Simulation summary

Compound, Space group, Method, Remark, Result, experimental value
O14P2Pb3PoZn3, P321, r2SCAN, -, computed lowest direct bandgap 2.69 eV; computed SOC-corrected band gap 2.59 eV, -
BC4KO8, Cmcm, HSE06, -, computed lowest direct bandgap 5.38 eV; computed SOC-corrected band gap 5.38 eV, -
YBiOSe2, P4/nmm, r²SCAN+rVV10, -, computed lowest direct bandgap 0.89 eV; computed SOC-corrected band gap 0.31 eV, -
mercury zirconium fluoride (HgZrF6), Fm-3m, r2SCAN, -, computed lowest direct bandgap 5.06 eV; computed SOC-corrected band gap 4.39 eV, -
Cu2CoSiS4, I-42m, HSE06, -, computed lowest direct bandgap 2.29 eV, -
Na2Ce2US6, C2/m, HSE06, -, computed lowest direct bandgap 2.73 eV, -
Br6Cl2Na6Ni, Fm-3m, r²SCAN+U+rVV10, -, computed lowest direct bandgap 2.97 eV, -
pyrophanite (MnTiO3), R-3, GW (G0W0 from r²SCAN), -, computed lowest direct bandgap 3.37 eV; computed SOC-corrected band gap 3.33 eV; Z_VBM 0.69; quasiparticle weight at the conduction band minimum 0.70, -
MnO4Sb, Pnc2, HSE06, -, computed lowest direct bandgap 1.78 eV; computed SOC-corrected band gap 1.78 eV, -
rubidium potassium iridium oxide (Rb3K2IrO6), C2/m, HSE06, -, computed lowest direct bandgap 1.03 eV, -
neodymium tungsten oxide (Nd2WO6), P2_12_12_1, HSE06, 4f levels left out, computed lowest direct bandgap 4.89 eV; computed SOC-corrected band gap 4.80 eV; computed min. direct gap (incl. SOC) 4.80 eV, -
C12H10I3N2Sb, P-1, HSE06, -, computed lowest direct bandgap 2.34 eV; computed SOC-corrected band gap 2.17 eV; computed min. direct gap (incl. SOC) 2.22 eV, -
Na2O5SiZr, P2_1/c, HSE06, -, computed lowest direct bandgap 5.74 eV; computed SOC-corrected band gap 5.74 eV, -
BFeO4Pb, Pnma, HSE06, -, computed lowest direct bandgap 3.52 eV; computed SOC-corrected band gap 3.49 eV, -
C10H6N2O4S2, P2_1/c, HSE06, -, computed lowest direct bandgap 1.82 eV; computed SOC-corrected band gap 1.82 eV, -
rubidium promethium thulium selenide (Rb3Pm2TmSe6), C2/m, HSE06, 4f levels left out, computed lowest direct bandgap 3.14 eV, -
argyrodite BrLi6O5P, -, HSE06, -, computed lowest direct bandgap 7.06 eV; computed SOC-corrected band gap 7.01 eV, -
potassium chromium chloride (K2CrCl4), P4/mmm, HSE06, -, computed lowest direct bandgap 4.74 eV, -
C8H8ClCuN2, P-1, HSE06, -, computed lowest direct bandgap 4.42 eV; computed SOC-corrected band gap 4.33 eV, -
gamma-BiB3O6, P21/c, GW (G0W0 from r²SCAN), -, computed lowest direct bandgap 5.83 eV; Z_VBM 0.80; quasiparticle weight at the conduction band minimum 0.84; computed SOC-corrected band gap 5.21 eV; computed min. direct gap (incl. SOC) 5.23 eV, BiB3O6 (C2): band gap = 4.55 eV (single crystal)
barium copper hydride (BaCu2H4), Cc, r2SCAN, -, computed lowest direct bandgap 1.93 eV, -
GaLiO8S2, C2/m, HSE06, -, computed lowest direct bandgap 6.71 eV; computed SOC-corrected band gap 6.47 eV, -
strontium copper mercury fluoride (SrCuHgF6), C2, HSE06, -, computed lowest direct bandgap 4.26 eV; computed SOC-corrected band gap 4.24 eV, -
rubidium gold protactinium telluride (Rb2Au2PaTe4), C2/m, HSE06, -, computed lowest direct bandgap 1.34 eV, -
lithium manganese vanadium fluoride (LiMnVF6), P321, HSE06, -, computed lowest direct bandgap 3.70 eV, -
La2SeSF2, P4mm, r2SCAN, -, computed lowest direct bandgap 1.78 eV, -
rubidium gold selenide (RbAuSe), Pmma, r²SCAN+rVV10, -, computed lowest direct bandgap 1.59 eV; computed SOC-corrected band gap 1.27 eV, -
BaVTeO6, P-31c, HSE06, -, computed lowest direct bandgap 3.20 eV; computed SOC-corrected band gap 3.17 eV, -
Ba2H2BrCl, P4mm, HSE06, -, computed lowest direct bandgap 4.36 eV; computed SOC-corrected band gap 4.35 eV, -
wurtzite PoZn, -, HSE06, -, computed lowest direct bandgap 0.54 eV; computed SOC-corrected band gap 0.00 eV, -
C8H20BiCuI5N, P-1, HSE06, -, computed lowest direct bandgap 3.07 eV; computed SOC-corrected band gap 2.09 eV; computed min. direct gap (incl. SOC) 2.17 eV, -
RbFe2I8, C2/m, r²SCAN+U+rVV10, -, computed lowest direct bandgap 0.79 eV; computed SOC-corrected band gap 0.63 eV, -